monoclinic Cr₃Te₄
functional: r²SCAN
volume: 25.1 Å³/atom

TlSe-type KInS₂ (space group I4/mcm)
functional: r²SCAN
volume: 25.6 Å³/atom
measured: KInS2 (C2/c): volume = 27.91 Å³/atom (diffraction)

Hf₂W₂Os₃ (space group I4/mmm)
functional: r²SCAN
volume: 16.4 Å³/atom

Rb₂PdH₄ (space group P4₂/mnm)
functional: HSE06
volume: 21.5 Å³/atom
measured: volume = 20.60 Å³/atom (diffraction)

MgFeMoO4 (space group Imma)
functional: r²SCAN+U
volume: 11.2 Å³/atom

Sr₂La₂Cr₃MoO₁₂ (space group C2/m)
functional: r²SCAN
volume: 11.8 Å³/atom

NaPa(AsO₄)₂ (space group I4̄)
functional: r²SCAN
volume: 11.7 Å³/atom

CsRb₃(CN₂)₂ (space group P3̄m1)
functional: r²SCAN
volume: 23.9 Å³/atom

uranium borocarbide (space group Cmcm)
functional: PBE
volume: 11.8 Å³/atom

Li3Sc3Pt2Sn3 (space group P3m1)
functional: r²SCAN
volume: 18.1 Å³/atom

CsZn₄AsP₂ (space group P4/mmm)
functional: HSE06
volume: 22.6 Å³/atom

BeF2 (space group F-43m)
functional: PBE
volume: 21.9 Å³/atom
measured: BeF2 (P6222): volume = 12.43 Å³/atom (diffraction)

Lu₂ZnS₄ (space group Fd3̄m)
functional: r²SCAN+rVV10
volume: 22.1 Å³/atom

Zr₄GeAsTe₄ (space group P2/m)
functional: PBE
volume: 26.9 Å³/atom

trisodium borate (space group Cmc2₁)
functional: r²SCAN
volume: 11.9 Å³/atom
measured: Na3BO3 (P21/c): volume = 12.18 Å³/atom (diffraction)

Tl₂BiInO₄ (space group P2/c)
functional: r²SCAN+rVV10
volume: 16.8 Å³/atom

K2Cu3F11 (space group Immm)
functional: r²SCAN
volume: 13.4 Å³/atom

Cr₂OsO₆ (space group P4₂/mnm)
functional: r²SCAN+U
volume: 10.1 Å³/atom

CaRh2IrB2 (space group Cmmm)
functional: r²SCAN
volume: 13.1 Å³/atom

Mn₂OF₂ (space group Cc)
functional: r²SCAN+U
volume: 12.6 Å³/atom

YScSe₃ (space group Fddd)
functional: r²SCAN+rVV10
volume: 26.4 Å³/atom

Hg₂PtF₆ (space group R3̄)
functional: r²SCAN+rVV10
volume: 15.4 Å³/atom

LiAsF6 (space group R-3)
functional: HSE06
volume: 12.6 Å³/atom

monoclinic potassium tetrafluoroargentate(II)
functional: r²SCAN
volume: 17.3 Å³/atom
measured: K2AgF4 (Cmce): volume = 17.95 Å³/atom (200 K, diffraction)

LiBaInAs₂ (space group I4̄m2)
functional: r²SCAN+rVV10
volume: 24.8 Å³/atom

LaBiNi₂O₆ (space group C2/m)
functional: r²SCAN+rVV10
volume: 13.9 Å³/atom

CuZnPS₄ (space group I4̄)
functional: r²SCAN
volume: 18.9 Å³/atom

La₃Re₂N₇ (space group I4/mmm)
functional: r²SCAN
volume: 13.3 Å³/atom

Rb₂AgCl₄ (space group P4/mmm)
functional: r²SCAN+rVV10
volume: 32.3 Å³/atom

BeAlReO₆ (space group P1)
functional: r²SCAN+rVV10
volume: 12.0 Å³/atom

Na₆MnSe₄ (space group P6₃mc)
functional: r²SCAN+rVV10
volume: 24.4 Å³/atom
measured: volume = 25.35 Å³/atom (diffraction)

ThBi2 (space group P4/nmm)
functional: r²SCAN
volume: 32.2 Å³/atom
measured: volume = 31.27 Å³/atom (diffraction)